HSE06@PBE predicts that PbZrO3 (Amm2) (-1% biaxial strain in the (001) plane) has a theoretical band gap of 3.68 eV.

DFT-LDA predicts that BaPbZr2O6 (P4/mmm) (-3% uniaxial strain along [110]) has an axial stress under uniaxial loading (tensile positive) of -6.924 GPa.

DFT (PBE) gives RbInZr2O6 (I-42m, No. 121) (at 2 GPa) (remark: without LO-TO splitting) an ω_max(Γ) of 760 cm-1.

DFT (PBEsol) predicts that AlVAs2Br2 (I-4m2, No. 119) (remark: doubtful) has a mean density of states in a window of roughly ±0.2 eV centred on EF of 0.928 states/eV per atom.

r²SCAN+D3(BJ) predicts that WAsI (Pm, No. 6) (-4.5% biaxial strain in the (001) plane, other dimensions held) has a mean nearest-neighbour (NN) spacing of 2.620 angstrom, a smallest first-neighbour distance of iodine of 2.711 angstrom and a longest I–neighbour distance in the first coordination sphere of 2.843 angstrom.

revPBE predicts that rocksalt PbS (+2.4% uniaxial strain along [001], other dimensions held) (remark: doubtful: the differences between the cells may be largely numerical noise or rounding) has a minimum optical phonon frequency ω_min at the Γ point (imaginary modes negative) of -36.40 cm-1.

HSE06@PBE predicts that Zr2Se3S (Cm, No. 8) (+0.5% biaxial strain in the (100) plane) has a theoretical band gap of 0.96 eV.

DFT (PBEsol) gives SbTe4 (P4/mcc, No. 124) (on the lattice of NbTe4) (remark: doubtful) a mean density of states in a window of roughly ±0.2 eV centred on EF of 0.693 states/eV per atom.

DFT (PBEsol) gives CaLa2FeO6 (R-3, No. 148) (+0.5% uniaxial strain along [0001]) a net magnetization of 0.20 μB per atom.

MACE-MPA-0+D3(BJ) (machine-learned potential) predicts that MoSeTe (P63mc) has a shear modulus (VRH average) of 26.67 GPa, a Hill Young's modulus EH of 67.78 GPa, a C11 of 129.9 GPa, a C12 of 32.77 GPa, a C13 of 21.13 GPa and a C33 of 63.16 GPa.

DFT-LDA gives SnSrHf2O6 (Amm2) (remark: doubtful) a CBM effective mass of 1.23 m0.

PET-OMat-S (machine-learned potential) gives In4SiGe3O14 (R-3m) a V/N of 10.7 Å³ per atom.

PBE+D3(BJ) gives VSSe (P3m1, No. 156) (+1% biaxial strain in the (0001) plane) a mean density of states in a window of roughly ±0.4 eV centred on EF of 0.488 states/eV per atom, a spin polarization around the Fermi energy of -17.19 %, a maximum site-projected spin moment of 0.805 Bohr magnetons, a strain energy of 1.883 meV atom⁻¹ and an average in-plane stress (tensile positive) of 1.851 GPa.

DFT (PBEsol) gives Cd2Zn2STe3 (Cm, No. 8) (on the lattice of Mg2Zn2STe3) a mean nearest-neighbour (NN) spacing of 2.528 angstrom and an average distance from the Cd site to its 4 nearest neighbors of 2.705 angstrom.

DFT (PBEsol) predicts that NiAs-type NiBi (-0.8% biaxial strain in the (11-20) plane) has a V/N of 18.7 Å³ per atom.

DFT (PBEsol) gives GeBi2Te4 (I-4m2, No. 119) a V/N of 33.6 Å³ per atom. As measured, GeBi2Te4 (R-3m) has a volume of 29.61 Å³/atom (diffraction).

r²SCAN+D3(BJ) predicts that CuGaO2 (Cmmm) (started as Cmmm (form 1)) has a net magnetization of 0.02 μB per atom.

HSE06@PBE predicts that NaSnN (P63mc, No. 186) (-3% uniaxial strain along [0001], other dimensions held) has a theoretical smallest direct gap of 2.232 eV.

PBE+U gives GdMoC3 (Pmmn, No. 59) an E_f of 0.23 eV atom⁻¹.

DFT-LDA gives HfSn3Se8 (P-3m1, No. 164) (-3.6% biaxial strain in the (0001) plane, other dimensions held) (remark: doubtful: the gap is so narrow that the bands may be crossed or inverted) a theoretical smallest direct gap of 0.218 eV.

SevenNet-l3i5+D3(BJ) (machine-learned potential) predicts that RbNaO (P4/nmm, No. 129) has an E_f of -0.92 eV atom⁻¹.

DFT (PBE) gives K2Sn2AsSb (P3m1, No. 156) (+2% uniaxial strain along [1-100]) (remark: doubtful: the gap is so narrow that the bands may be inverted) a harmonic average of the effective mass of holes over crystal directions of 0.313 m0.

PET-OMAD-S (machine-learned potential) predicts that CuAu-ordered GaAlAs2 has a V/N of 22.8 Å³ per atom.

rev-vdW-DF2 predicts that AuBNI (P3m1, No. 156) has an E_f of 0.68 eV atom⁻¹.

SCAN predicts that KBiNb2O6 (P4/mmm, No. 123) (at 2.5 GPa) has a mean density of states in a window of roughly ±0.2 eV centred on EF of 0.419 states/eV per atom.

PET-OMat-S (machine-learned potential) gives Co3GaN (Pm-3m) a V/N of 10.5 Å³ per atom.

DFT-LDA gives PtAu2 (Cmcm, No. 63) (remark: doubtful: it includes the strain energy of another functional's geometry) an E_f of 0.08 eV atom⁻¹.

GFN1-xTB (tight binding) predicts that SnSi7 (P-43m, No. 215) (remark: without LO-TO splitting) has an ω_max(Γ) of 437 cm-1.

r²SCAN+rVV10 gives NbSTe (R3m, No. 160) a V/N of 23.4 Å³ per atom.

RPBE predicts that Ba3C (P63/mcm) has a V/N of 45.5 Å³ per atom.

r2SCAN meta-GGA predicts that FeNi2TeO6 (R3, No. 146) (remark: not the ground state; doubtful: it includes the strain energy of another functional's geometry) has an E_f of -1.22 eV atom⁻¹.

PBE0@PBE predicts that AgLiTaNbO6 (R3, No. 146) (+1% uniaxial strain along [0001]) has a theoretical smallest direct gap of 5.041 eV.